Crystal & Space group & Case & Theory & Remark & Result & experimental value \\
\hline
WPd2In & P4/mmm & - & PBEsol & doubtful & mean magnitude of the group velocity on the Fermi surface 4.631 10⁵ m/s & - \\
Ba2 O5 Sc2 & #123 & at 3 GPa & HSE06 & without LO-TO splitting & maximum zone-center phonon frequency (no LO-TO splitting) 763 cm-1 & - \\
Nb1 O4 Sb1 & #36 & -0.8% biaxial strain in the (001) plane & PET-MAD-S 1.6+D3(BJ) (machine-learned potential) & - & softest optical mode frequency at q = 0 (negative if unstable) 59.72 cm-1 & - \\
Ca3 O8 V2 Zn1 & #166 & - & SOGGA & - & enthalpy of formation -2.4 eV/atom & - \\
La4Se3SCl4 & Pm & - & PBEsol & - & average electron effective mass 0.65 m_e & - \\
Hf1 Pt4 Se9 Te1 & #156 & +1.6% biaxial strain in the (0001) plane & rVV10 & - & D(E) averaged from about 0.4 eV below to about 0.4 eV above E$_{F}$ 0.304 states/eV per atom; total energy per atom referenced to zero strain 5.298 meV per atom; average in-plane normal stress (+ tensile, − compressive) 2.171 GPa & - \\
Cu1 Ir1 Ni1 & #107 & - & PBEsol & - & enthalpy of formation 0.1 eV/atom & - \\
C1 La1 N2 O2 Y1 & #156 & at 5 GPa & HISS+SOC & without LO-TO splitting & maximum zone-center phonon frequency (no LO-TO splitting) 2228 cm-1 & - \\
rhombohedral perovskite LaAlO$_{3}$ & - & +0.8% biaxial strain in the (10-10) plane & r2SCAN & without LO-TO splitting & maximum zone-center phonon frequency (no LO-TO splitting) 759 cm-1 & - \\
Sc2RuIr & P4/mmm & - & OFR2 & - & D(E) averaged from about 0.2 eV below to about 0.2 eV above E$_{F}$ 0.421 states/eV per atom; mean magnitude of the group velocity on the Fermi surface 6.395 10⁵ m/s & - \\
As1 Cd1 Ga1 S1 & #160 & -2% biaxial strain in the (0001) plane & rSCAN & - & calculated smallest valence-to-conduction band gap at the same k-point 1.028 eV & - \\
Mo1 Pt1 & #51 & +3.6% shear strain between [010] and [001] & PBEsol & - & D(E) averaged from about 0.2 eV below to about 0.2 eV above E$_{F}$ 0.731 states/eV per atom; mean magnitude of the group velocity on the Fermi surface 3.739 10⁵ m/s; total energy per atom referenced to zero strain 8.472 meV per atom; τ$_{shear}$ 5.026 GPa & - \\
Be2 Se1 Te1 & #115 & - & r²SCAN+D3(BJ)-ATM & - & calculated bandgap energy 2.3 eV & - \\
Sn4SiGe5 & Imm2 & - & PBEsol & - & softest optical mode frequency at q = 0 (negative if unstable) 35.24 cm-1 & - \\
Cu1 In1 Ir1 Zr1 & #216 & - & PBEsol & - & calculated bandgap energy 0.0 eV & - \\
MgHgZn2Se4 & P-4m2 & - & HISS & - & C$_{13}$ 50.59 GPa; C$_{33}$ 80.46 GPa; C$_{44}$ 32.11 GPa; Poisson's ratio ν$_{H}$ in the Hill approximation 0.328; v$_{L}$ (polycrystal) 4.046 km s⁻¹; aggregate shear-wave velocity V$_{S}$ 2.050 km s⁻¹ & - \\
Hf1 S2 Sn1 Te2 & #156 & - & RPA@r²SCAN & doubtful: it includes the strain energy of another functional's geometry & enthalpy of formation -0.6 eV/atom & - \\
Hf2 N2 Ti1 Zr1 & #38 & - & PET-MAD-S 1.6 (machine-learned potential) & - & enthalpy of formation -1.4 eV/atom & - \\
NiAu & P4/nmm & - & LDA & - & total magnetic moment per atom 0.2 μB/atom & - \\
Au5 Y1 & #216 & - & r²SCAN+SOC & - & atomic volume 19 Å3/atom & - \\
scheelite-type YVO$_{4}$ & - & - & AM05 & without LO-TO splitting & maximum zone-center phonon frequency (no LO-TO splitting) 831 cm-1 & highest zone-centre phonon = 829.4 cm⁻¹ (Raman scattering) \\
H2 K2 Te1 & #15 & - & SCAN+rVV10 & doubtful & directional harmonic mean hole mass ⟨1/m$_{h}$*⟩⁻¹ 3.772 m_e & - \\
Ge1 Mg6 O8 & #225 & - & HSE06 & - & calculated smallest valence-to-conduction band gap at the same k-point 6.211 eV & - \\
Ag3 Sc1 Y2 & #123 & - & WC & - & D(E) averaged from about 0.2 eV below to about 0.2 eV above E$_{F}$ 0.701 states/eV per atom & - \\